DFT results

Calculations on the (311) facet of gold germanide AuGe2 [Fm-3m, #225] (film 9.3 angstroms in thickness) with DFT-PBE yield a work function φ of 4.4 eV.
Experimentally, the (111) surface of Rh (Fm-3m) has a work function of 5.46 eV (single crystal, (111) face, recommended value from a review of measurements). With DFT-PBEsol, we obtain for the (111) facet of Rh (rhodium metal) [Fm-3m, #225] (film 4.4 angstroms in thickness) a work function φ of 5.3 eV.
Experimentally, PtSi (Pnma) has a work function of 5.4 eV (approximate mid-value of reported values). Calculations on the (010) orthorhombic platinum silicide surface (film 7.3 angstroms in thickness) with RPBE yield a work function φ of 4.8 eV.
When HfN (Fm-3m) is measured, the work function is 3.7 eV. With DFT-PBEsol, we obtain for the (10-10) surface of HfN [P63/mmc] (13.6 Å film) a work function φ of 3.8 eV.
Calculations on the (010) surface of Ni2Cu3Al5 [Cm] (4.0 Å film) with PW91 yield a work function φ of 4.4 eV.
Calculations on a (10-10)-oriented slab of Ti2O (dititanium oxide) (~10 Å thick, outermost Ti replaced by Ge) with DFT-PBE yield a work function φ of 4.4 eV.
In the lab, Y (P63/mmc) shows a work function of 3.1 eV (photoelectric measurement). Calculations on the (11-20) hcp yttrium surface [P63/mmc, #194] (film 9.0 angstroms in thickness) with DFT (LDA) yield a work function φ of 3.2 eV.
With BLYP, we obtain for a (110)-oriented slab of Ni-Zn compound NiZn (~8 Å thick, outermost Zn replaced by Hg) a work function φ of 3.5 eV.
With DFT-PBEsol, we obtain for the (110) facet of Ni-Mn-In compound Ni2MnIn [Fm-3m, #225] (film 6.3 angstroms in thickness) a work function φ of 4.7 eV.
Calculations on the (100) facet of hafnium tungsten telluride HfWTe8 [P422, #89] (film 13.0 angstroms in thickness) with DFT-PBE yield a work function φ of 4.6 eV.
Calculations on the (001) facet of zirconium titanium nitride ZrTi4N5 [I4/m, #87] (film 4.3 angstroms in thickness) with DFT-r2SCAN yield a work function φ of 2.4 eV.
With DFT-PBEsol, we obtain for the (110) facet of lutetium scandium phosphide LuScP2 [P4/mmm, #123] (film 5.4 angstroms in thickness) (remark: doubtful) a work function φ of 4.2 eV.
Calculations on the (100) surface of RhCuAl4 [I422] (12.0 Å film) with DFT (LDA) yield a work function φ of 4.4 eV.
Calculations on the (11-20) facet of zirconium beryllium silicide ZrBeSi [P63/mmc, #194] (film 5.6 angstroms in thickness) with DFT-HSE06 yield a work function φ of 4.3 eV.
Calculations on the (11-20) C2SiW surface [P3m1, #156] (film 4.6 angstroms in thickness) with DFT-PBE yield a work function φ of 4.4 eV.
Calculations on the (110) facet of hafnium zirconium carbide Hf4ZrC5 [C2/m, #12] (film 9.3 angstroms in thickness) with DFT-r2SCAN yield a work function φ of 3.6 eV.